Simulation summary

BiSbSe2Te (space group R3m) / PET-OMat-S+D3(BJ) (machine-learned potential) (remark: without LO-TO splitting) / highest phonon wavenumber at q = 0 (without LO–TO splitting): 179 1/cm [measured: highest zone-centre phonon = 186.6 cm⁻¹ (5 K, polarised Raman scattering)]